[PET-OMAD-S (machine-learned potential)] GeSi7 in Cmm2, P = 3 GPa: lowest zone-center optical phonon frequency (negative if imaginary) = 89.32 cm-1
[rVV10] Sn2SSe in Amm2, P = 1 GPa: lattice constant a = 4.239 Å, unit cell dimension b = 4.216 Å, c = 11.70 Å, density = 5.537 g/cc, average nearest-neighbour interatomic distance = 2.691 Å, shortest Sn nearest-neighbour distance = 2.621 Å
[MACE-MPA-0 (machine-learned potential)] Pb3CdSn2Te6 in Amm2 (remark: without LO-TO splitting): highest phonon wavenumber at q = 0 (without LO–TO splitting) = 105 cm-1
[GFN1-xTB (tight binding)] Ga7AlSb2As6 in R3: C44 = 30.60 GPa, ν_VRH = 0.272, estimated Vickers hardness (empirical correlation) = 4.548 GPa, longitudinal sound speed in the polycrystalline material = 4.174 km/s, aggregate shear-wave velocity V_S = 2.335 km/s, θ_D from the mean sound velocity = 273.3 K
[SevenNet-l3i5 (machine-learned potential)] Au2Ni2Pd2InGe in P3m1, P = 3 GPa: volume = 15.8 Å³ per atom
[DFT (PBEsol)] ScMg3 in Pm-3m: D(E) averaged from about 0.2 eV below to about 0.2 eV above E_F = 0.904 states/eV per atom, average electron speed at the Fermi level = 4.306 10⁵ m/s, G_H = 16.93 GPa, E_VRH = 45.17 GPa, C11 = 48.66 GPa, C12 = 43.56 GPa
[MACE-MPA-0 (machine-learned potential)] Mo3B in Cmcm: G_H = 91.39 GPa, E_VRH = 247.7 GPa, ν_VRH = 0.355, longitudinal sound speed in the polycrystalline material = 6.562 km/s, aggregate shear-wave velocity V_S = 3.110 km/s, θ_D from the mean sound velocity = 441.7 K
[DFT (PBE)] Ti2PtZn in P4mm: lattice constant a = 3.230 Å, c = 6.051 Å, density = 9.370 g/cc, average nearest-neighbour interatomic distance = 2.707 Å
[DFT-LDA] Sr2H2ClBr in P4mm, +0.8% strain applied along the [100] axis: volume = 19.2 Å³ per atom
[r2SCAN meta-GGA] Hf6CN5 in C2/m, +0.8% strain applied along the [100] axis: lattice constant a = 14.11 Å, unit cell dimension b = 3.200 Å, c = 6.401 Å, density = 13.63 g/cc, average nearest-neighbour interatomic distance = 2.247 Å, shortest Hf nearest-neighbour distance = 2.235 Å
[PET-OMat-S (machine-learned potential)] Ba3Cd2Sb4 in C2/m, +2% strain applied along the [010] axis: volume = 36.2 Å³ per atom; vs observed: unstrained Ba3Cd2Sb4 (C2/m): volume = 34.31 Å³/atom (120 K, diffraction)
[DFT (PBE)] CoCu in Cmmm: D(E) averaged from about 0.2 eV below to about 0.2 eV above E_F = 0.995 states/eV per atom, average electron speed at the Fermi level = 3.283 10⁵ m/s, spin polarisation near the Fermi level = -67.60 %, maximum local spin moment = 1.740 μB
[DFT (PBEsol)] Ti2TaNbN4 in R3m, (0001)-plane biaxial strain: -1.6%: D(E) averaged from about 0.2 eV below to about 0.2 eV above E_F = 0.422 states/eV per atom, elastic strain energy = 7.460 meV/atom, half-trace of the in-plane stress tensor (compression negative) = -7.587 GPa
[r2SCAN meta-GGA] In3AlN4 in Pc, (001)-plane biaxial strain: +2%: longest In bond length in the first coordination shell = 2.246 Å, strain perpendicular to the (001) plane = -1.596 %
[MACE-MPA-0+D3(BJ) (machine-learned potential)] Ba2ZrHfO6 in Fm-3m: volume = 14.9 Å³ per atom
[r2SCAN meta-GGA] AlBN2 in P-4m2, +1% biaxial strain in the (100) plane (remark: doubtful): hole eff. mass (directional harmonic avg.) = 0.724 mₑ
[DFT (PBE)] ZrSn3S6Te2 in Cm, (001)-plane biaxial strain: +3.6%: lattice constant a = 13.65 Å, unit cell dimension b = 8.420 Å, c = 7.247 Å, density = 4.254 g/cc, average nearest-neighbour interatomic distance = 2.630 Å, shortest Zr nearest-neighbour distance = 2.521 Å
[DFT-LDA] TiVO4 in Cmmm, (001)-plane biaxial strain: +2%: calculated electronic band gap = 0.00 eV
[PET-MAD-S 1.6 (machine-learned potential)] AgAsF4 in Cmmm: lowest zone-center optical phonon frequency (negative if imaginary) = -317.5 cm-1
[AM05] Ni in Fm-3m: volume = 10.3 Å³ per atom; vs observed: volume = 10.94 Å³/atom (diffraction)
[DFT (PBE)] NiFe in P4mm, initially P4mm: volume = 11.4 Å³ per atom; vs observed: NiFe (P4/mmm): volume = 11.49 Å³/atom (diffraction)
[revPBE] TiTaN2 in P-6m2, P = 2 GPa: D(E) averaged from about 0.2 eV below to about 0.2 eV above E_F = 0.433 states/eV per atom, average electron speed at the Fermi level = 3.881 10⁵ m/s
[PW91] Mn2FeCo in P4mm, (110)-plane biaxial strain: -0.75%: net magnetization = 1.70 μ_B/atom
[PBE+D3(BJ)] In3GaTe2Se2 in P3m1, (0001)-plane biaxial strain: -1.2%: lattice constant a = 4.066 Å, c = 17.03 Å, density = 5.635 g/cc, average nearest-neighbour interatomic distance = 2.687 Å, shortest In nearest-neighbour distance = 2.621 Å, longest In bond length in the first coordination shell = 2.808 Å